Computed values

When BPSe$_{4}$ (I$\bar{4}$) is calculated with PBEsol (remark: without LO-TO splitting), the maximum zone-center phonon frequency (no LO-TO splitting) is 604 cm⁻¹.
We ran PET-OMAD-S (machine-learned potential) on L12 In$_{3}$Sc (remark: without LO-TO splitting) and found that its maximum zone-center phonon frequency (no LO-TO splitting) is 185 cm⁻¹.
When AlCuAg (F$\bar{4}$3m) is calculated with PET-OMat-S (machine-learned potential) (remark: without LO-TO splitting), the maximum zone-center phonon frequency (no LO-TO splitting) is 225 cm⁻¹.
Measurements on Al4C3 (R-3m) find a highest zone-centre phonon of 864 cm⁻¹ (the highest of six Raman-active modes, at room temperature, by Raman spectroscopy, on a powder). When rhombohedral Al$_{4}$C$_{3}$ (biaxially strained by -1.6% in the (0001) plane) is calculated with PBEsol (remark: without LO-TO splitting), the maximum zone-center phonon frequency (no LO-TO splitting) is 854 cm⁻¹.
We ran PET-OMat-S (machine-learned potential) on LuLaO$_{3}$ (P$\bar{6}$m2) (remark: without LO-TO splitting) and found that its maximum zone-center phonon frequency (no LO-TO splitting) is 607 cm⁻¹.
Experimentally, Sn (β-Sn, I41/amd) has a highest zone-centre phonon of 126.6 cm⁻¹ (Γ5 mode, zero-pressure value of fit to pressure data, Raman spectroscopy). When white tin (Sn) (at 3 GPa) is calculated with PET-MAD-S 1.6 (machine-learned potential) (remark: without LO-TO splitting), the maximum zone-center phonon frequency (no LO-TO splitting) is 132 cm⁻¹.
When TiSiC$_{2}$ (R3m) (ε$_{biax}$ = +2% in the (0001) plane, all other strains zero) is calculated with PET-MAD-S 1.6+D3(BJ) (machine-learned potential) (remark: without LO-TO splitting), the maximum zone-center phonon frequency (no LO-TO splitting) is 763 cm⁻¹.
Experimentally, NaCl (Fm-3m) has a highest zone-centre phonon of 164 cm⁻¹ (film, far-infrared transmission). We ran PBEsol on NaCl ([110] axis strained uniaxially by +1.6%) (remark: without LO-TO splitting) and found that its maximum zone-center phonon frequency (no LO-TO splitting) is 175 cm⁻¹.
We ran PET-OMat-S (machine-learned potential) on SrSi$_{2}$ (P$\bar{3}$m1) (remark: without LO-TO splitting) and found that its maximum zone-center phonon frequency (no LO-TO splitting) is 412 cm⁻¹.
When ScN (Fm-3m) is measured, the highest zone-centre phonon is 340.7 cm⁻¹ (film, spectroscopic ellipsometry). When cubic ScN (ε$_{biax}$ = +2.25% in the (001) plane, all other strains zero) is calculated with r²SCAN (remark: without LO-TO splitting), the maximum zone-center phonon frequency (no LO-TO splitting) is 307 cm⁻¹.
When alpha-Zr (P63/mmc) (at 4 GPa) is calculated with r²SCAN (remark: without LO-TO splitting), the maximum zone-center phonon frequency (no LO-TO splitting) is 163 cm⁻¹.
We ran PBEsol on rock-salt ZrN (Fm-3m) (remark: without LO-TO splitting) and found that its maximum zone-center phonon frequency (no LO-TO splitting) is 502 cm⁻¹.
When hcp Y (P63/mmc) is calculated with PBEsol (remark: without LO-TO splitting), the maximum zone-center phonon frequency (no LO-TO splitting) is 153 cm⁻¹.
When HgNa$_{2}$I$_{4}$ (P$\bar{4}$2m) is calculated with PET-OMat-S+D3(BJ) (machine-learned potential) (remark: doubtful: it relaxed to a cell whose proportions differ from the given one's by over 8%; without LO-TO splitting), the maximum zone-center phonon frequency (no LO-TO splitting) is 174 cm⁻¹.
When Li$_{2}$SiO$_{3}$ (Cmc2$_{1}$) is calculated with PBEsol (remark: without LO-TO splitting), the maximum zone-center phonon frequency (no LO-TO splitting) is 1013 cm⁻¹.
When γ-TiAl (P4/mmm) (-1.5% biaxial strain in the (001) plane) is calculated with PET-MAD-S 1.6 (machine-learned potential) (remark: without LO-TO splitting), the maximum zone-center phonon frequency (no LO-TO splitting) is 334 cm⁻¹.